Calculations on Al₆CoLa [P4/mmm] with HSE06 yield a cell volume per atom of 18.4 Å3/atom.

Calculations on ordered SrSi₀.₂₅Ge₀.₇₅ [Cm] with SevenNet-l3i5 (machine-learned potential) yield a cell volume per atom of 29.1 Å3/atom.

Calculations on C₂₀H₂₈S₄ [P1̄] with rVV10 (remark: doubtful: the cell isn't fully relaxed) yield a cell volume per atom of 9.2 Å3/atom. In experiments on it, the volume is 9.83 Å³/atom (293 K, diffraction).

Calculations on CHf₆N₂ [P3̄1m] (-1.5% biaxial strain in the (10-10) plane) with PBEsol yield a cell volume per atom of 15.1 Å3/atom.

Calculations on Cl₄Sb₄Se₃Te [P3m1] (-2.4% biaxial strain in the (0001) plane) with rVV10 yield a cell volume per atom of 28.8 Å3/atom.

Calculations on Ag₄Sb [C2/m] with PBEsol yield a cell volume per atom of 18.2 Å3/atom.

Calculations on HfPd2O6 [P-31m] with MS2 yield a cell volume per atom of 11.1 Å3/atom.

With PET-OMAD-S (machine-learned potential), we obtain for TaVSi2As2 [P4mm] (+3.6% biaxial strain in the (110) plane) a cell volume per atom of 15.9 Å3/atom.

Calculations on MnSbS2Br [C2/m] (-1% biaxial strain in the (001) plane) with MACE-MPA-0 (machine-learned potential) yield a cell volume per atom of 24.0 Å3/atom. As measured, unstrained MnSbS2Br (C2/m) has a volume of 23.38 Å³/atom (diffraction).

Calculations on Cr₂Ru [Fd3̄m] (at 4.5 GPa) with SCAN yield a cell volume per atom of 11.7 Å3/atom.

Calculations on β-USi2 [P6/mmm] with LDA yield a cell volume per atom of 17.0 Å3/atom. In experiments on it, the volume is 20.08 Å³/atom (diffraction).

Calculations on VCu8 [I4/mmm] with PET-OMat-S (machine-learned potential) (remark: not the ground state) yield a cell volume per atom of 12.2 Å3/atom.

Calculations on Nb₂ReSe₈Sn [Cm] (+0.75% uniaxial strain along [010]) with rev-vdW-DF2 yield a cell volume per atom of 22.6 Å3/atom.

Calculations on CoNi₃Sn₂ [P3̄m1] (-3.6% biaxial strain in the (0001) plane) with PET-OMat-S (machine-learned potential) yield a cell volume per atom of 13.3 Å3/atom.

With PBEsol, we obtain for B₃Ga₂N₃P₂ [I4̄m2] (at 3 GPa) a cell volume per atom of 9.8 Å3/atom.

Calculations on AlGa₂P₃ [Cm] (at 2 GPa) with PBEsol yield a cell volume per atom of 19.8 Å3/atom.